Within PBEsol, trigonal Ga2Ta3HfN2 (P3m1) (remark: without LO-TO splitting) is found to have a highest zone-center phonon frequency of 569 cm⁻¹.
Within HSE06, orthorhombic RhGeO4 (Cmmm) (under uniaxial strain of +2% in the [010] direction, other dimensions fixed) (remark: without LO-TO splitting) is found to have a highest zone-center phonon frequency of 799 cm⁻¹.
Pd3O4 (Cmmm) was studied in HSE12s, where its volume equals 12.2 Å³ per atom.
Within PET-MAD-S 1.6 (machine-learned potential), orthorhombic HgAu2SiSe2Te2 (Fmm2) is found to have a formation energy of -0.09 eV per atom.
Within optPBE-vdW, tetragonal MoWNbTa (I4/mmm) (under biaxial strain of -0.5% in the (001) plane) is found to have a volume of 16.9 Å³ per atom.
cubic GaPtNb (F-43m) was studied in r2SCAN, where its computed smallest direct gap equals 0.736 eV.
Within HSE06, B2 CoSc is found to have a largest spin moment on one atom of 1.504 μB.
BeCu2Br4 (I-42m) was studied in r2SCANh, where its computed smallest direct gap equals 3.249 eV.
Within HSE06+BSE, tetragonal carbon tetrachloride (I-42m) is found to have a binding energy of the lowest direct exciton of 3.071 eV and a refractive index at 589 nm with excitons of 1.695.
Al2PSb (R3m) (+0.75% uniaxial strain along [0001]) was studied in MACE-MPA-0 (machine-learned potential), where its volume equals 24.9 Å³ per atom.
Within SevenNet-0 (machine-learned potential), tetragonal CrNbN (P4/nmm) ([100], [001] shear strain component = +4.5%) (remark: without LO-TO splitting) is found to have a highest zone-center phonon frequency of 500 cm⁻¹.
trigonal Al3TlP4 (P3m1) was studied in LDA, where its elastic Debye temperature equals 384.8 K.
Within HSE06, Cd4SnSe5 (Imm2) is found to have a density of 5.213 g/cm³, a mean distance to the nearest neighbour of 2.682 Å, a lattice constant a of 4.361 Å, a lattice constant b of 22.70 Å, a lattice constant c of 6.199 Å and a mean distance from the Se site to its 4 nearest neighbours of 2.717 Å.
Within HSE03, tetragonal Sn3CdSe4 (P4/mmm) ([100], [001] shear strain component = +4.5%) is found to have a computed band gap of 0.00 eV.
YRu (P63/mmc) was studied in PBEsol, where its elastic Debye temperature equals 287.4 K.
cubic AuZrCaLi (F-43m) was studied in PBEsol, where its volume equals 20.7 Å³ per atom.
Within HISS, hexagonal GaPt2Hf (P6_3/mmc) (under biaxial strain of -0.75% in the (11-20) plane) is found to have a volume of 16.7 Å³ per atom.
Within vdW-DF-C09, NbTaAl6 (P4/mmm) (remark: doubtful: it includes the strain energy of another functional's geometry) is found to have a formation energy of -0.36 eV per atom.
Within r2SCAN, tetragonal Y4Se3OF4 (I4mm) is found to have a formation energy of -3.32 eV per atom.
Within PBEsol, Cs3RbSb2F10 (Amm2) is found to have a formation energy of -2.64 eV per atom.
tetragonal BAl4As5 (I-4) was studied in r2SCAN, where its volume equals 20.8 Å³ per atom.
Within r2SCAN, Be2Mg2STe3 (Pmm2) (remark: doubtful) is found to have a hole mass (harmonic mean over directions) of 0.444 m_e.
cubic GaGd3O (Pm-3m) (ε_[001] = -1.2%, uniaxial) was studied in r2SCAN (remark: not the ground state), where its lowest optical phonon at the zone centre (negative if imaginary) equals 81.57 cm⁻¹.
Within rev-vdW-DF2, NiAs-type CuSn (P6_3/mmc) (under biaxial strain of +2% in the (0001) plane) (remark: without LO-TO splitting) is found to have a highest zone-center phonon frequency of 229 cm⁻¹.
Within r2SCAN, hexagonal Ti5Zn (P-6m2) is found to have a density of states within about 0.2 eV of the Fermi level of 0.849 states/eV per atom, a Drude plasma energy (mean over directions) of 3.358 eV, a Drude plasma energy (in the basal plane) of 3.895 eV, a Drude plasma energy (along c) of 1.867 eV, a resistivity times mean free path, ρλ (mean over directions) of 15.47 10⁻¹⁶ Ω m² and a resistivity times mean free path, ρλ (in the basal plane) of 11.64 10⁻¹⁶ Ω m².
alpha-IrV (Cmmm) (ε_[010] = -2.4%, uniaxial) was studied in MS2, where its density of states within about 0.2 eV of the Fermi level equals 0.510 states/eV per atom and its mean Fermi velocity equals 3.051 10⁵ m/s.
Within LDA, tetragonal Sn2Ru (I4/mcm) is found to have a density of states within about 0.4 eV of the Fermi level of 0.665 states/eV per atom.
monoclinic IrSbP (P2_1/c) ((001) in-plane biaxial strain of +3%, no out-of-plane cell relaxation) was studied in HSE06, where its computed band gap equals 1.24 eV.
Within MS2, ScTe (P63/mmc) (at 4.5 GPa) is found to have a volume of 23.5 Å³ per atom. Experiment gives ScTe (P63/mmc) at ambient pressure a volume of 24.71 Å³/atom (293 K, diffraction).
Within PBEsol, tetragonal AuTiZr2N (P4/mmm) is found to have a density of states within about 0.2 eV of the Fermi level of 0.699 states/eV per atom, a spin polarisation near the Fermi level of 8.67 %, a shear modulus (Hill average) of 86.85 GPa, a Young's modulus (Hill average) of 224.4 GPa, an elastic constant C11 of 337.9 GPa and an elastic constant C12 of 94.85 GPa.
Within r2SCAN, tetragonal ZnBe2MgS4 (P-42m) (under biaxial strain of +2% in the (001) plane) is found to have an energy relative to the unstrained cell of 4.767 meV/atom and a mean in-plane stress, positive in tension of 2.116 GPa.
trigonal Ni9CoMn2 (P-3m1) was studied in MACE-MPA-0 (machine-learned potential), where its shear modulus (Hill average) equals 99.40 GPa, its Young's modulus (Hill average) equals 255.4 GPa, its elastic constant C11 equals 350.1 GPa, its elastic constant C12 equals 132.6 GPa, its elastic constant C13 equals 111.7 GPa and its elastic constant C33 equals 367.8 GPa.